compound  symmetry  system  measured  theory  remark  ω<sub>max</sub>(Γ) [cm^-1]
ordered Sc<sub>0.5</sub>Ga<sub>0.5</sub>N  P3m1, No. 156  at the lattice parameters of AlGaN<sub>2</sub>  -  GGA-PBE  without LO-TO splitting  738
TiO<sub>2</sub>  Fd-3m, No. 227  under biaxial strain of +2.25% in the (001) plane, other dimensions fixed  unstrained TiO2 (rutile, P42/mnm): highest zone-centre phonon = 826 cm⁻¹ (Raman)  LDA  without LO-TO splitting  945
NbHfO4  I-4m2  -  -  MACE-MPA-0 (machine-learned potential)  without LO-TO splitting  452
ScHfSi  P6<sub>3</sub>/mmc, No. 194  -  -  MACE-MPA-0 (machine-learned potential)  without LO-TO splitting  308
Be  P6<sub>3</sub>/mmc, No. 194  biaxial ε<sub>∥</sub> = -1.6%, (0001) plane  -  GGA-PBEsol  without LO-TO splitting  716
ordered In<sub>0.5</sub>Al<sub>0.5</sub>As<sub>0.5</sub>Sb<sub>0.5</sub>  Pm, No. 6  -  -  r²SCAN  without LO-TO splitting  337
ordered Sn<sub>0.25</sub>Si<sub>0.75</sub>  R3m, No. 160  -  -  GGA-PBEsol  without LO-TO splitting  464
rocksalt BaSe  -  at a pressure of 1 GPa  BaSe (Fm-3m) at ambient pressure: highest zone-centre phonon = 100 cm⁻¹ (infrared reflection TO mode)  GGA-PBEsol  without LO-TO splitting  115
Ba4Ta2O9  P63/m  +2.4% biaxial strain in the (0001) plane, other dimensions held  -  GGA-PBEsol  without LO-TO splitting  758
hexagonal MoP  -  biaxial ε<sub>∥</sub> = -1.6%, (0001) plane  unstrained MoP (P-6m2): highest zone-centre phonon = 409 cm⁻¹ (single crystal, Raman at room temperature)  GGA-PBE  without LO-TO splitting  408
ordered AlTe<sub>0.5</sub>Se<sub>0.5</sub>  R3m, No. 160  -  -  LDA  without LO-TO splitting  446
YNaOS  P3m1  -  -  GGA-PBEsol  without LO-TO splitting  661